Calculated properties

formula, space group, case, experiment, method, result
SiC, No. 156, "ε_[0001] = +3%, uniaxial", "unstrained SiC (24-layer polytype, R3m): volume = 10.37 Å³/atom (diffraction)", GFN1-xTB (tight binding), cell volume per atom 12 Å³ per atom
rock-salt ScSe, Fm-3m, -, -, PBE, stiffness matrix element C44 21.43 GPa
Cu3S2Se, No. 156, under 3 GPa, -, PBE, D(E) averaged from about 0.2 eV below to about 0.2 eV above EF 0.772 states/eV per atom
Mn3SnO8, No. 186, -, -, PBE+U, max. atomic spin moment ms 3.180 μ_B